First-principles data

DFT-HSE06 predicts that Sr2ScAlO6 [Fm-3m] (on the lattice of Sr2TiAlO6) has a DOS within ~0.2 eV of E_F of 0.394 states/eV per atom.

DFT-HSE06 gives Li2AlGaI8 [C2] a computed bandgap of 3.83 eV.

DFT (LDA) predicts that AgZn2AlS3O [Cm] (remark: doubtful) has a direction-averaged hole mass m_h (harmonic mean) of 0.857 m0.

DFT-r2SCAN gives Ti6Ga2N [P-3m1] a formation energy per atom of -0.78 eV atom⁻¹.

DFT-r2SCAN gives RbMgCsF4 [I4mm] a density of 4.335 g/cm3, an average nearest-neighbour interatomic distance of 2.264 Å, a unit-cell edge length a of 4.117 Å, a lattice constant c of 14.40 Å and a ⟨d_NN⟩ (Cs site, 9-fold coordination) of 2.992 Å.

DFT-r2SCAN predicts that Sc2O2Se [P-3m1] has a V/N of 14.4 Å³/atom.

DFT-r2SCAN gives Pt3Ni2Ag [P4/mmm] (remark: doubtful: the result may have an error that comes from the set-up or the analysis) a lowest zone-center optical phonon frequency (negative if imaginary) of 43.84 cm-1.

PET-OMat-S (machine-learned potential) predicts that In2GaP2As [Cm] has a G_Hill of 32.65 GPa, a Hill Young's modulus E_H of 82.59 GPa, an isotropic Poisson ratio (VRH) of 0.265, a theoretical Vickers hardness (H_v, empirical model) of 4.930 GPa, a longitudinal acoustic velocity (polycrystalline average) of 4.636 km/s and an aggregate shear-wave velocity V_S of 2.623 km/s.

DFT-HSE06 gives CoRh [Amm2] a DOS within ~0.2 eV of E_F of 0.390 states/eV per atom, a degree of spin polarisation around E_F of -45.08 % and a largest local magnetic moment (spin contribution) of 2.412 μ_B.

mBEEF predicts that HgAl2Se2 [R-3m] has a formation energy per atom of -0.66 eV atom⁻¹.

GAM gives InAg4Sn [C2/m] (on the lattice of AuAg4Sn) a DOS within ~0.2 eV of E_F of 0.312 states/eV per atom.

DFT-r2SCAN gives NbCrCo [Imma] a V/N of 13.0 Å³/atom.

PET-OMAD-S (machine-learned potential) predicts that LiScPtSn [F-43m] has a formation energy per atom of -0.95 eV atom⁻¹.

OFR2 gives SrPt3Ag2 [P6/mmm] a V/N of 19.2 Å³/atom.

DFT-r2SCAN gives BaZnTe2O7 [Ama2] (at 7.5 GPa) (remark: without LO-TO splitting) a highest phonon wavenumber at q = 0 (without LO–TO splitting) of 821 cm-1.

mTASK gives InGa5Sb6 [P-4m2] a computed bandgap of 0.53 eV.

DFT-HSE06 gives CuSiPS [R3m] a m_e* of 0.32 m0.

PBEsol+SOC predicts that MnFe2ZnN [P4/mmm] (-1% biaxial strain in the (110) plane) has a net magnetization of 1.06 μB/atom.

rVV10 predicts that Hf3S2Se3Te [P3m1] (-1.6% biaxial strain in the (0001) plane) has a DOS within ~0.2 eV of E_F of 0.196 states/eV per atom, an E_strained − E_unstrained of 4.631 meV/atom and a ⟨σ_∥⟩ (tension positive) of -1.853 GPa.

DFT-PBEsol gives Lu2AlGaW2O12 [P-3] a C33 of 142.7 GPa, a C44 of 63.91 GPa, an isotropic Poisson ratio (VRH) of 0.207, a longitudinal acoustic velocity (polycrystalline average) of 4.752 km/s, an aggregate shear-wave velocity V_S of 2.888 km/s and a Debye temperature from elastic constants of 425.0 K.

PET-OMat-S (machine-learned potential) predicts that In5B2Sb7 [I-4m2] has a lowest zone-center optical phonon frequency (negative if imaginary) of 25.99 cm-1.

DFT-PBEsol predicts that ZrAuIn [F-43m] (-2.25% biaxial strain in the (111) plane, other dimensions held) has a computed bandgap of 0.42 eV.

SevenNet-0 (machine-learned potential) gives RuNiRh [I4mm] a G_Hill of 61.37 GPa, a Hill Young's modulus E_H of 170.1 GPa, a C11 of 397.9 GPa, a C12 of 151.5 GPa, a C13 of 207.8 GPa and a C33 of 305.1 GPa.

DFT-PBEsol gives LaNi2As2 [P-3m1] a formation energy per atom of -0.74 eV atom⁻¹.

r²SCANh gives HgZn3S4 [R3m] a computed bandgap of 1.85 eV.

HISS predicts that Ti4Al [I4/m] has a DOS within ~0.2 eV of E_F of 0.854 states/eV per atom.

MACE-MPA-0 (machine-learned potential) gives Ba2ScO3 [Immm] a V/N of 19.5 Å³/atom.

DFT-PBEsol gives Sc2Au4ZnGa [P4/mmm] a V/N of 17.1 Å³/atom.

N12 gives AuAgCl6 [R-3] (-0.5% biaxial strain in the (0001) plane) a computed minimum vertical band gap of 0.558 eV.

DFT-r2SCAN predicts that CoAlSi [F-43m] has a unit-cell edge length a of 5.454 Å, a density of 4.667 g/cm3 and an average nearest-neighbour interatomic distance of 2.362 Å.

DFT-r2SCAN gives Li2CdSnS4 [I-42m] (+1.5% biaxial strain in the (001) plane) a lattice strain Δd/d_0 of the (001) planes of -2.103 %.

DFT-r2SCAN predicts that KZrF5 [Immm] (-1.5% biaxial strain in the (001) plane) has a V/N of 19.6 Å³/atom. When unstrained KZrF5 (P-1) is measured, the volume is 13.64 Å³/atom (293 K, diffraction).